DFT results

The (100) face of orthorhombic Al₃Ga₂P₃Sb₂ in No. 44 (8.1 Å thin film) was studied in WC, where its calculated smallest valence-to-conduction band gap at the same k-point equals 1.117 eV. Within HSE06, the (110) face of zinc blende beryllium polonide (6.2 Å thin film) is found to have a calculated smallest valence-to-conduction band gap at the same k-point of 2.469 eV. The (100) surface of Cd2SnSiP4 in I-4 (14.4 Å film) was studied in HISS, where its calculated smallest valence-to-conduction band gap at the same k-point equals 1.799 eV. The (001) face of orthorhombic YbCsI₃ in No. 62 (4.2 Å thin film) was studied in HSE06 (remark: 4f levels left out), where its calculated smallest valence-to-conduction band gap at the same k-point equals 4.058 eV. Within HSE06, the (010) surface of Rb2Cu2ZrS4 in C2/m (3.8 Å film) is found to have a calculated smallest valence-to-conduction band gap at the same k-point of 3.048 eV. orthorhombic calcium hafnium sulfide (CaHfS₃) in No. 62 was studied in PBEsol, where its calculated smallest valence-to-conduction band gap at the same k-point equals 1.377 eV. The (112̄0) face of trigonal GaRaAs in No. 156 (10.9 Å thin film) was studied in HSE06, where its calculated smallest valence-to-conduction band gap at the same k-point equals 0.787 eV. orthorhombic ytterbium(II) bromide (YbBr₂) in No. 60 was studied in HSE12s, where its calculated smallest valence-to-conduction band gap at the same k-point equals 4.048 eV. The (010) face of monoclinic ZnHg₂Cd₂S₅ in No. 8 (8.1 Å thin film) was studied in HSE12s, where its calculated smallest valence-to-conduction band gap at the same k-point equals 2.306 eV. Within optB88-vdW, the (100) face of orthorhombic calcium orthostannate (Ca₂SnO₄) in No. 55 (8.6 Å thin film) is found to have a calculated smallest valence-to-conduction band gap at the same k-point of 1.688 eV. Experiment gives bulk Ca2SnO4 (Pbam) a band gap of 5.05 eV. Within PBEsol, the (110) surface of Cu2SnSSe2 in Cmc21 (5.9 Å film) is found to have a calculated smallest valence-to-conduction band gap at the same k-point of 0.640 eV. The (112̄0) face of trigonal KCs₂I₃ in No. 164 (10.5 Å thin film) was studied in HSE12, where its calculated smallest valence-to-conduction band gap at the same k-point equals 4.725 eV. Within HISS+SOC, tetragonal Cu₂BeI₄ in No. 121 is found to have a calculated smallest valence-to-conduction band gap at the same k-point of 3.912 eV. Within HSE06, the (101) face of tetragonal palladium sulfide (PdS) in No. 131 (15.1 Å thin film) is found to have a calculated smallest valence-to-conduction band gap at the same k-point of 1.124 eV. In experiments on bulk PdS (P42/m), the optical gap is 1.6 eV (at an unstated temperature). Within HSE12s, a freestanding sheet of monoclinic Sn₃Zr₂Se₁₀ in No. 12 (2-layer slab) is found to have a calculated smallest valence-to-conduction band gap at the same k-point of 1.563 eV. Within mBEEF, trigonal RhNaRb₂Br₆ in No. 164 is found to have a calculated smallest valence-to-conduction band gap at the same k-point of 2.322 eV. The (100) face of monoclinic In₂Sr₂O₅ in No. 12 (14.4 Å thin film) was studied in HSE06, where its calculated smallest valence-to-conduction band gap at the same k-point equals 3.215 eV. Within HSE06, trigonal PtSrTeO₆ in No. 149 is found to have a calculated smallest valence-to-conduction band gap at the same k-point of 4.233 eV. Within HSE06, rhombohedral NaK₄At₅ in No. 166 is found to have a calculated smallest valence-to-conduction band gap at the same k-point of 3.694 eV. The (11-20) surface of Ta2RuNiSi2 in R3m (8.1 Å film) was studied in HISS, where its calculated smallest valence-to-conduction band gap at the same k-point equals 0.186 eV. trigonal Zn₂CdSe₃ in No. 157 was studied in r2SCAN, where its calculated smallest valence-to-conduction band gap at the same k-point equals 1.475 eV. The (010) face of monoclinic Sc₂Ge₂Se₅ in No. 8 (10.9 Å thin film) was studied in HISS, where its calculated smallest valence-to-conduction band gap at the same k-point equals 2.474 eV. Within HSE06, the (100) face of tetragonal SnZrO₄ in No. 119 (7.9 Å thin film) is found to have a calculated smallest valence-to-conduction band gap at the same k-point of 4.650 eV. Within WC, monoclinic SnMg₃SrN₄ in No. 8 is found to have a calculated smallest valence-to-conduction band gap at the same k-point of 0.994 eV. orthorhombic gallium arsenate (GaAsO₄) in No. 20 was studied in HSE06, where its calculated smallest valence-to-conduction band gap at the same k-point equals 5.499 eV. A freestanding sheet of tetragonal CrCu₂S₄ in No. 111 (2-layer slab) was studied in HISS, where its calculated smallest valence-to-conduction band gap at the same k-point equals 1.719 eV. Within HSE06, NaGeBiTe3 in P3m1 is found to have a calculated smallest valence-to-conduction band gap at the same k-point of 1.588 eV. Within HISS+SOC, the (100) face of orthorhombic Mg₂SrO₃ in No. 71 (6.7 Å thin film) is found to have a calculated smallest valence-to-conduction band gap at the same k-point of 4.329 eV. monoclinic CuYSrSe₃ in No. 11 was studied in PBEsol, where its calculated smallest valence-to-conduction band gap at the same k-point equals 0.548 eV. Within r2SCAN+D3(BJ)-ATM, a sheet of CdPSe2S in C2/m (1 layer) is found to have a calculated smallest valence-to-conduction band gap at the same k-point of 2.457 eV. Within HSE06, the (010) face of orthorhombic CuGeNO in No. 26 (13.5 Å thin film) is found to have a calculated smallest valence-to-conduction band gap at the same k-point of 2.796 eV. Within HSE06, monoclinic AgLaBaS₃ in No. 11 is found to have a calculated smallest valence-to-conduction band gap at the same k-point of 2.370 eV.